First-principles data

Within r2SCAN, Y3Sc3Al2N8 (R3m, #160) is found to have a cell volume per atom of 11.8 Å³/atom.
Within PBEsol, MgHg2Zn3Te6 (P3m1, #156) (biaxial ε∥ = -2.4%, (10-10) plane) is found to have a cell volume per atom of 30.2 Å³/atom.
Within PBEsol, A15 Ta3Au (Pm-3n, #223) (uniaxial strain ε = +1.2% along [110]) is found to have a cell volume per atom of 17.4 Å³/atom. In experiments on unstrained Ta3Au (Pm-3n), the volume is 17.78 Å³/atom (diffraction).
AISe (P1, #1) was studied in PBEsol, where its cell volume per atom equals 27.4 Å³/atom. Measurements on AgInSe2 (I-42d) find a volume of 27.27 Å³/atom (diffraction).
TiNbAlC (P-6m2) was studied in SevenNet-0 (machine-learned potential), where its cell volume per atom equals 14.4 Å³/atom.
Within LDA, Kr (Fm-3m) (at 8 GPa) is found to have a cell volume per atom of 26.5 Å³/atom.
Within r²SCAN+D3(BJ), C14H14N4O4 (P-1, #2) (at p = 2 GPa) is found to have a cell volume per atom of 8.2 Å³/atom. As measured, C14H14N4O4 (P-1) at ambient pressure has a volume of 9.93 Å³/atom (298 K, diffraction).
Within r2SCAN, RuCoNiSi6 (Imm2, #44) is found to have a cell volume per atom of 13.4 Å³/atom.